Calculated properties

compound; symmetry; system; method; remark; result; expt.
Mg3ZnO4; C2/m; neutral missing oxygen atom (site 3 of 4), 32-atom cell; DD-r²SCANH; -; "computed widest gap near the Fermi level 3.222 eV; computed gap between filled and empty levels 3.222 eV"; -
Mg3Nb6O11; P-3m1; -; N12; -; "computed widest gap near the Fermi level 0.269 eV; computed gap between filled and empty levels 0.269 eV"; -
InGaPAs; P-4m2; neutral As-on-P antisite (next to 4 Ga), 32-atom cell; DSH; -; "computed widest gap near the Fermi level 1.333 eV; computed gap between filled and empty levels 1.333 eV"; -
antiferrodistortive SrTiO3; -; cerium substitutional on strontium, 1 in 8; r²SCAN; -; "computed widest gap near the Fermi level 2.067 eV; computed gap between filled and empty levels 0.000 eV"; undoped SrTiO3 (perovskite, I4/mcm): band gap 3.22 eV (single crystal, 8 K, photoluminescence)
In2Te5(I); Cc; Sn substituting for Te (site 1 of 5), 5% Sn; evGW0@r²SCAN; -; "computed widest gap near the Fermi level 0.990 eV; computed gap between filled and empty levels 0.990 eV"; -
KNa4I5; Immm; neutral K-on-Na antisite (site 1 of 2), 30-atom cell; vdW-DF-cx; -; "computed widest gap near the Fermi level 3.671 eV; computed gap between filled and empty levels 3.671 eV"; -
ThPdPb; F-43m; neutral Th vacancy, 24-atom cell; HSE06; -; "computed widest gap near the Fermi level 0.427 eV; computed gap between filled and empty levels 0.000 eV"; -
Sr4P2ClBr; P2/m; lanthanum substitutional on strontium (next to 1 Br, 2 Cl and 3 P), 1 in 16; HSE06; -; "computed widest gap near the Fermi level 1.969 eV; computed gap between filled and empty levels 0.000 eV"; -
Cs2LiCoC6N6; Fm-3m; -; LDA; -; "computed widest gap near the Fermi level 4.238 eV; computed gap between filled and empty levels 4.238 eV"; -
Zn5Se2Te3; Imm2; neutral Te-on-Se antisite, 30-atom cell; GW (G0W0@HSE06); -; "computed widest gap near the Fermi level 2.376 eV; computed gap between filled and empty levels 2.376 eV"; -
Cd3InAlO6; R3m; neutral missing cadmium atom (site 1 of 3), 33-atom cell; r²SCAN+rVV10; -; "computed widest gap near the Fermi level 0.888 eV; computed gap between filled and empty levels 0.000 eV"; -
Sn2As2Se5; P-3m1; Al substituting for Sn, 1 in 8; HSE06; -; "computed widest gap near the Fermi level 0.488 eV; computed gap between filled and empty levels 0.000 eV"; -
γ-Y2Si2O7; P21/c; sulfur substitutional on oxygen (site 3 of 4), 2.38% S; r²SCAN; -; "computed widest gap near the Fermi level 5.147 eV; computed gap between filled and empty levels 5.147 eV"; -
Sr3In2P4; Pnnm; -; HSE06; -; "computed widest gap near the Fermi level 1.335 eV; computed gap between filled and empty levels 1.335 eV"; -
YInZnS3; Cmcm; neutral zinc-on-indium antisite defect, 36-atom cell; r²SCAN+rVV10; doubtful; computed widest gap near the Fermi level 0.833 eV; -
MgAs2; I4122; Li substituting for Mg, 1 in 16; HSE06; -; "computed widest gap near the Fermi level 1.426 eV; computed gap between filled and empty levels 0.000 eV"; -
beta-Ba2TiO4; -; hydrogen substitutional on oxygen (site 1 of 4), 1 in 16; HSE06; -; "computed widest gap near the Fermi level 3.481 eV; computed gap between filled and empty levels 2.027 eV; net spin moment of the cell 1 μB; largest spin moment on one atom 0.461 μB"; -
InGa4AlP6; Pmm2; neutral missing gallium atom (site 2 of 4), 24-atom cell; r²SCAN+rVV10; -; "computed widest gap near the Fermi level 1.396 eV; computed gap between filled and empty levels 0.000 eV"; -
TaS2H; R3m; phosphorus substitutional on sulfur (site 1 of 2), 1 in 14; LAK; -; "computed widest gap near the Fermi level 1.868 eV; computed gap between filled and empty levels 0.098 eV"; -
Te2As2Se; -; bismuth substitutional on tellurium in a sheet, 1 in 24; r²SCAN; doubtful: the cells may differ in a second way, such as a distortion that only some of them made, so their differences needn't come from the stated change; computed widest gap near the Fermi level 0.978 eV; -
CoMnO3; R-3; -; r²SCANh; -; "computed widest gap near the Fermi level 1.659 eV; computed gap between filled and empty levels 1.659 eV; largest spin moment on one atom 2.671 μB"; -
InBiO4; P2/c; neutral indium-on-bismuth antisite defect, 24-atom cell; LAK; doubtful; computed widest gap near the Fermi level 1.664 eV; -
Si; Ia-3; substitutional molybdenum, 1 in 64; r²SCANh; doubtful: a hybrid seldom loses a moment, so this one has probably kept a false state from its start; "computed widest gap near the Fermi level 0.339 eV; computed gap between filled and empty levels 0.339 eV; net spin moment of the cell 0.000 μB; largest spin moment on one atom 1.039 μB"; undoped Si (Ia-3): band gap 0.03 eV (far-infrared transmission)
Zn4SSe3; P-4m2; tellurium substitutional on selenium (site 2 of 2), 1 in 12; GW (G0W0@r²SCAN); -; "computed widest gap near the Fermi level 2.464 eV; computed gap between filled and empty levels 2.464 eV"; -